At the GFN1-xTB (tight binding) level, B2AsP in #115 ((2,2) superlattice) shows an electron band mass of 0.38 m₀.
According to r2SCAN meta-GGA, Ag2Au2SnGeO4 in #5 ((1,1) superlattice) has an electron band mass of 0.55 m₀.
At the GGA-PBEsol level, ScN in #136 shows an electron band mass of 0.53 m₀.
At the DFT-LDA level, Cd2SiGeN4 in #17 ((2,2) superlattice) shows an electron band mass of 0.22 m₀.
At the GGA-PBEsol level, Li2TaNbO4 in #164 ((2,2) superlattice) shows an electron band mass of 2.30 m₀.
At the r2SCAN meta-GGA level, LiAuS in #63 shows an electron band mass of 0.54 m₀.
According to AM05, Cs2LaScCd2S6 in #12 ((1,1) superlattice) (remark: doubtful) has an electron band mass of 1.25 m₀.
According to mBJ, Ba2Sr2AgAuO4F2 in C2/m (4 + 4 superlattice) has an electron band mass of 2.07 m₀.
At the SCAN+rVV10 level, InGaP2 in #113 ((2,2) superlattice) shows an electron band mass of 0.30 m₀. Experimentally, InGaP2 (alloy, F-43m) has an electron mass of 0.092 m_e (film, optically detected cyclotron resonance).
According to r2SCAN meta-GGA, La2SeSF2 in #99 ((1,1) superlattice) has an electron band mass of 0.47 m₀.
At the GFN1-xTB (tight binding) level, zinc blende BP shows an electron band mass of 0.52 m₀. In experiments on it, the electron mass is 0.67 m_e (zincblende, 300 K).
At the HSE06 hybrid DFT level, CsRbH2Te2 in #11 ((2,2) superlattice) shows an electron band mass of 0.37 m₀.
According to TPSS, LaGaSe2 in #31 has an electron band mass of 0.77 m₀.
According to TASK, BaGaSnH in #156 has an electron band mass of 0.05 m₀.
According to GGA-PBEsol, SrMg2As2 in #139 (remark: doubtful: the gap is so narrow that the bands may be inverted) has an electron band mass of 0.24 m₀.
According to r2SCAN meta-GGA, Mg2HgAs2 in P3m1 (remark: doubtful: the gap is so narrow that the bands may be inverted) has an electron band mass of 0.19 m₀.
According to PBEsol+D3(BJ), Mg3ZnSe4 in #215 has an electron band mass of 0.16 m₀.
According to mTASK, Ru2P2SeS in #2 ((4,4) superlattice) has an electron band mass of 1.14 m₀.
At the PBEsol+SOC level, Rb2MnBr2Cl2 in #139 ((1,1) superlattice) (remark: not the ground state; doubtful) shows an electron band mass of 1.24 m₀.
At the SCAN level, Ca2ZnCdP2 in #8 ((1,1) superlattice) shows an electron band mass of 0.38 m₀.
According to GGA-PBEsol, GeC in #65 (remark: doubtful: the gap is so narrow that the bands may be inverted) has an electron band mass of 0.10 m₀.
According to r2SCAN meta-GGA, CdSiAsP in #24 ((1,1) superlattice) has an electron band mass of 0.29 m₀.
According to BEEF-vdW, Rb2SrCaAsP in #25 ((1,1) superlattice) has an electron band mass of 0.24 m₀.
At the r2SCAN meta-GGA level, Ba2LiCuAs2 in C2/m (1 + 1 superlattice) shows an electron band mass of 0.26 m₀.
According to r²SCAN+D3(BJ), TiPt2Se3S3 in R-3 (2 + 2 superlattice) has an electron band mass of 1.45 m₀.
According to r2SCAN meta-GGA, ScGaN2 in #26 has an electron band mass of 0.31 m₀.
According to SG4, CaLaCuSe3 in #11 has an electron band mass of 0.54 m₀.
At the HSE06 hybrid DFT level, cubic BAs in F-43m shows an electron band mass of 0.28 m₀.
At the r2SCAN meta-GGA level, Y2SeSF2 in P2/m (1 + 1 superlattice) shows an electron band mass of 0.76 m₀.
According to GGA-PBEsol, MgYCuAsP in #156 ((1,1) superlattice) (remark: doubtful: the gap is so narrow that the bands may be inverted) has an electron band mass of 0.50 m₀.
According to GGA-PBEsol, ZnCdTaN3 in #8 ((2,2) superlattice) has an electron band mass of 0.64 m₀.
According to HSE06 hybrid DFT, ZnSiSbAs in #5 ((3,3) superlattice) has an electron band mass of 0.12 m₀.